Computed values

Crystal; Symmetry; System; Theory; Remark; Result; measured
LiGaS₂(112̄0) surface; P3m1, No. 156; 7.6 Å film; DFT (PBEsol); -; ionisation energy 6.06 eV; -
vacancy-ordered double perovskite Cs₂SnBr₆; Fm3̄m, No. 225; V_Cs× center, 36-atom cell; DFT (PBEsol); doubtful; total spin magnetic moment of the cell 0.960 μ_B; -
ordered WS₁.₅Se₀.₅; Pmn2₁, No. 31; two-dimensional crystal, 1 layer; rev-vdW-DF2; doubtful; me* 0.44 m0; -
ordered Hf₀.₅Zr₀.₅O₂; Pc, No. 7; -; r2SCAN meta-GGA; -; calculated minimum vertical band gap 4.690 eV; -
Fe₂PtCo(110) surface; Pmmm, No. 47; 8.5 Å film; DFT (PBE); -; "D(E) averaged from about 0.2 eV below to about 0.2 eV above EF 0.847 states/eV per atom; spin polarization near the Fermi level -61.60 %; largest local magnetic moment (spin contribution) 3.042 μ_B"; -
MgZn2-type ZrOs₂; -; -; r2SCAN meta-GGA; -; V/N 16.7 A^3/atom; volume = 16.57 Å³/atom (diffraction)
Cd₂HgS₃; Cmc2₁, No. 36; -; PET-OMat-S (machine-learned potential); -; V/N 26.4 A^3/atom; -
W2SSe3; C2/m; sheet, 1 layer; HSE06@PBE; doubtful; CBM depth below vacuum 3.09 eV; -
ordered PbBr₀.₅I₁.₅; P3m1, No. 156; -; PBE+D3(BJ); -; "calculated largest Eg near the Fermi energy 2.212 eV; calculated electronic gap between occupied and empty levels 2.212 eV"; -
ordered Ca₃Sn₀.₅Ge₀.₅O; P4/mmm, No. 123; -; SevenNet-0 (machine-learned potential); -; formation energy per atom -1.63 eV/atom; -
ordered TaSe₁.₅S₀.₅; P3m1, No. 156; -; PBE+D3(BJ); -; "unit-cell parameter a 3.409 Å; c-axis lattice parameter 12.13 Å; ρ 8.579 g/cm³; mean nearest-neighbour (NN) spacing 2.553 Å; mean interatomic distance between selenium and its 3 nearest neighbouring atoms 2.593 Å"; -
ordered CrOBr₀.₂₅Cl₀.₇₅; -; two-dimensional crystal; r2SCAN meta-GGA; -; "largest local magnetic moment (spin contribution) 2.448 μ_B; ΔE_mix vs. isostructural 2D CrOBr and 2D CrOCl -0.768 meV per atom"; -
ordered AlP₀.₅As₀.₅(112̄0) surface; R3m, No. 160; 13.8 Å film; PBEsol+D3(BJ); doubtful: it includes the strain energy of another functional's geometry; surface energy γ 1.15 J/m^2; -
InTaS₂Se₂(001) surface; P2₁/c, No. 14; 12.7 Å film; DFT (PBEsol); -; "mean nearest-neighbour (NN) spacing 2.474 Å; film thickness measured between the outermost atomic centers 12.47 Å; closest atom–atom distance 2.368 Å"; -
ferroselite (FeSe₂); -; (010) facet, 11.6 Å film; HSEsol; doubtful; calculated minimum vertical band gap 1.156 eV; -
NbMoS₄; C2/m, No. 12; two-dimensional crystal, 2 layers; DFT-LDA; -; electron work function 6.28 eV; -
ordered In₀.₂Ga₀.₆Al₀.₂P₀.₂As₀.₈; Cm, No. 8; -; r2SCAN meta-GGA; -; "hole conductivity effective mass (directional harmonic mean) 0.324 m0; mixing enthalpy with respect to Imm2 Ga₄AlPAs₄ and Imm2 In₄AlPAs₄ 10.29 meV per atom"; -
beta-CsCl(001) surface; -; 3.5 Å film; HSE06 hybrid DFT; -; ionisation energy 6.56 eV; CsCl (Pm-3m): ionisation energy = 7.71 eV (photoelectric threshold)
Ta₂O₅(010) surface; Cmmm, No. 65; 13.1 Å film; DFT (PBEsol); -; ionisation energy 5.66 eV; -
Sn₄PbGeTe₆; C2/m, No. 12; -; r2SCAN meta-GGA; -; V/N 31.8 A^3/atom; -
NiClI; R3m, No. 160; -; DFT-LDA; -; magnetic moment per atom 0.61 Bohr magnetons per atom; -
M'-YTaO₄; -; -; DFT (PBEsol); -; formation energy per atom -3.54 eV/atom; formation enthalpy = -2067 kJ/mol (M' monoclinic, powder, 298 K, oxide melt solution calorimetry with literature oxide enthalpies)
HfTaNbC₃; P3m1, No. 156; -; WC; -; D(E) averaged from about 0.4 eV below to about 0.4 eV above EF 0.291 states/eV per atom; -
WGeSi; Amm2, No. 38; Mn_W center (site 2 of 3), 25% Mn; DFT (PBE); -; "unit-cell parameter a 9.223 Å; unit cell dimension b 4.619 Å; c-axis lattice parameter 8.029 Å; average distance from the dopant site to its 10 nearest neighbors 2.653 Å; lattice volume change on a per-atom basis -2.119 %"; -
ordered Sn₀.₅Si₀.₃₇₅Ge₀.₁₂₅O₂; Imm2, No. 44; V_Sn× center (site 3 of 4), 24-atom cell, from the pure elements; WC; doubtful: it includes the strain energy of another functional's geometry; defect formation enthalpy ΔHf 10.23 eV; -
diamond-cubic Ge(001) surface; -; 17.3 Å film, hydrogen-capped; HSE06 hybrid DFT; -; CBM depth below vacuum 3.73 eV; -
TiTaC₂(112̄0) surface; R3̄m, No. 166; 9.3 Å film; DFT (PBEsol); -; "mean nearest-neighbour (NN) spacing 2.120 Å; film thickness measured between the outermost atomic centers 7.718 Å; closest atom–atom distance 2.044 Å"; -
Ba₄H₃FCl₄; I4̄2m, No. 121; -; DFT (PBE); -; "ρ 4.129 g/cm³; mean nearest-neighbour (NN) spacing 2.869 Å; unit-cell parameter a 6.269 Å; c-axis lattice parameter 14.60 Å; mean interatomic distance between fluorine and its 4 nearest neighbouring atoms 2.672 Å; mean interatomic distance between hydrogen and its 4 nearest neighbouring atoms 2.681 Å"; -
Sc3NSe3; P-62m; -; PBE+D3(BJ); -; "unit-cell parameter a 6.656 Å; c-axis lattice parameter 3.559 Å"; -
rutile SnO₂; -; -; RPBE; -; V/N 13.3 A^3/atom; volume = 11.92 Å³/atom (diffraction)
ordered W₀.₅Mo₀.₅O₃; Pmn2₁, No. 31; two-dimensional crystal, 3 layers; rVV10; -; cleavage energy 0.45 J/m^2; -
ordered CoSi₀.₂₅Ge₀.₇₅; R3, No. 146; -; vdW-DF-cx; -; formation energy per atom -0.31 eV/atom; -